DFT results

crystal & space group & experiment & method & result \\
\hline
Cs$_2$Ag$_2$GeS$_4$ & Fddd, orthorhombic & - & HSE06 & theoretical lowest direct bandgap 3.53 eV \\
TiSn2O4 & P21/c & TiSn2O4 (P42/mbc): band gap 1.5 eV (powder, surface photovoltage spectroscopy) & r2SCAN+rVV10 & theoretical lowest direct bandgap 1.84 eV \\
Ac$_2$SeS$_2$ & Pnma, orthorhombic & - & HSE06 & theoretical lowest direct bandgap 1.79 eV \\
Hg3S2 & C2/m & - & HSE06+D3 & theoretical lowest direct bandgap 1.56 eV; bandgap calculated with spin–orbit coupling (SOC) 0.94 eV; D$_{calc}$ 9.23 g/cm^3; energy relative to competing phases 40 meV per atom \\
hexagonal CsMgCl3 & P63/mmc & band gap 8.5 eV & HSE06 & theoretical lowest direct bandgap 6.66 eV \\
RbNbO2S & P4mm & - & r2SCAN+rVV10 & theoretical lowest direct bandgap 2.03 eV \\
CsZnIrF6 & Imma & - & HSE06 & theoretical lowest direct bandgap 3.75 eV \\
MgNi$_2$TeO$_6$ & R3, rhombohedral & - & r2SCAN+U & theoretical lowest direct bandgap 2.66 eV \\
RaAg$_3$(PO$_4$)$_2$ & C2/m, monoclinic & - & r2SCAN & theoretical lowest direct bandgap 0.76 eV \\
Tl$_4$(SeO$_3$)(SeO$_4$) & Cm, monoclinic & - & r2SCAN+rVV10 & theoretical lowest direct bandgap 3.13 eV \\
LiGeP & R3m, rhombohedral & - & HSE06 & theoretical lowest direct bandgap 2.05 eV \\
LiAl3O2N2 & P-3m1 & - & r2SCAN & theoretical lowest direct bandgap 3.86 eV \\
HfSiO$_4$ & I4$_1$/amd, tetragonal & density 7 g/cm³ (tetragonal, 298 K) & HSE06 & theoretical lowest direct bandgap 7.61 eV; D$_{calc}$ 6.94 g/cm^3; energy relative to competing phases -22 meV per atom \\
Ca3PBr3 & Pm-3m & - & HSE06 & theoretical lowest direct bandgap 2.53 eV \\
K$_3$CrSe$_3$ & P6$_3$/mcm, hexagonal & - & PBE & theoretical lowest direct bandgap 1.22 eV \\
PbHfS3 & Pnma & - & HSE06 & theoretical lowest direct bandgap 2.03 eV \\
AgBiS$_2$ & P6$_3$/mmc, hexagonal & - & HSE06 & theoretical lowest direct bandgap 1.79 eV \\
beta-NaFeO2-type LiFeO$_2$ & - & LiFeO2 (cubic, Fm-3m): density 4.368 g/cm³ (single crystal) & HSE06 & theoretical lowest direct bandgap 4.74 eV; D$_{calc}$ 3.56 g/cm^3 \\
irarsite (IrAsS) & P2$_1$3, cubic & - & HSE06 & theoretical lowest direct bandgap 2.86 eV \\
CsThBrCl$_4$ & Pnma, orthorhombic & - & r2SCAN+rVV10 & theoretical lowest direct bandgap 4.33 eV \\
RbTlBr$_3$ & P4/mmm, tetragonal & - & HSE06 & theoretical lowest direct bandgap 3.02 eV \\
Sc2S3 & Pbcn & Sc2S3 (Fddd): band gap 2.8 eV & r2SCAN+rVV10 & theoretical lowest direct bandgap 1.73 eV \\
K2Ag2GeSe4 & P2/c & - & HSE06 & theoretical lowest direct bandgap 2.04 eV \\
chalcopyrite CuInTe$_2$ & - & band gap 0.95 eV & HSE06 & theoretical lowest direct bandgap 0.97 eV \\